Computed values

As3 B3 In2 Sb2 (space group No. 44), 16 GPa
functional: HSE12s
electronic density of states near the Fermi level (within about 0.2 eV): 0.307 states/eV per atom

Ti3Pt (space group Pm-3n)
functional: SCAN+rVV10
atomic volume: 16 Å3/atom
measured: volume 15.91 Å³/atom (diffraction)

Au2AgGa (space group I4/mmm), on the lattice of Pt2AgGa
functional: DFT-PBEsol
electronic density of states near the Fermi level (within about 0.2 eV): 0.311 states/eV per atom

hexagonal LiO (space group No. 194), -0.5% strain applied along the [11$\bar{2}$0] axis
functional: DFT-r2SCAN
remark: doubtful
lattice thermal conductivity κ$_{L}$ along c at 300 K: 6.004 W/(m·K)

ScZrTaO6 (space group P42nm), -1.2% biaxial strain in the (001) plane
functional: DFT-PBEsol
remark: without LO-TO splitting
top zone-centre optical mode: 836 cm-1

Lu2 Mo1 O6 (space group No. 121)
functional: DFT-HSE06
heat of formation: -2.9 eV per atom

Co1 Ni1 Ru4 (space group No. 123)
functional: PBEsol+DMFT
largest lasting magnetic moment of any d shell in the paramagnetic regime: 0.407 μ_B
highest instantaneous on-site magnetic moment of the d electrons: 1.586 μ_B
m*/m$_{band}$: 1.436

Ag1 Cu1 Ti2 (space group No. 99)
functional: LAK
electronic density of states near the Fermi level (within about 0.2 eV): 0.588 states/eV per atom
average v$_{F}$: 3.635 10⁵ m/s

Bi1 P4 S4 Sb3 (space group No. 1)
functional: rVV10
atomic volume: 27 Å3/atom

Hf1 O1 Sc1 (space group No. 129)
functional: DFT-PBEsol
electronic density of states near the Fermi level (within about 0.2 eV): 0.536 states/eV per atom
isotropic shear modulus μ (Hill approximation): 82.16 GPa
Young's modulus (Voigt–Reuss–Hill average): 208.2 GPa
elastic modulus C$_{11}$: 269.9 GPa
elastic modulus C$_{12}$: 77.97 GPa
elastic modulus C$_{13}$: 114.2 GPa

Al4 Au4 La1 Sc2 Y1 (space group No. 12)
functional: DFT-r2SCAN
heat of formation: -0.8 eV per atom

Ag1 Al1 S2 Sn1 Te2 (space group No. 5)
functional: DFT-PBEsol
electron effective mass m*: 0.27 m0

H6 Pd1 Pt1 (space group No. 148), -0.8% (10$\bar{1}$0) biaxial strain
functional: DFT-HSE06
atomic volume: 9 Å3/atom

Ba2 La1 Nb1 O6 (space group No. 12), +1% strain applied along the [100] axis
functional: DFT-HSE06
a: 10.60 Å
unit-cell edge length b: 6.070 Å
c-axis lattice parameter: 6.156 Å
mass density: 6.209 g/cm^3
mean nearest-neighbour distance: 2.172 Å
shortest bond length from La to its first coordination sphere: 2.379 Å

SrThBr6 (space group R-3), +2% biaxial strain in the (0001) plane, other dimensions held
functional: DFT-PBEsol
minimum optical phonon frequency ω$_{min}$ at the Γ point (imaginary modes negative): 33.33 cm-1
mean electronic dielectric constant ε$_{∞}$: 3.345
orientationally averaged refractive index in the long-wavelength limit: 1.829
n$_{e}$ − n$_{o}$: 0.015

Y4ZnAl (space group P4/mmm)
functional: DFT-r2SCAN
heat of formation: -0.3 eV per atom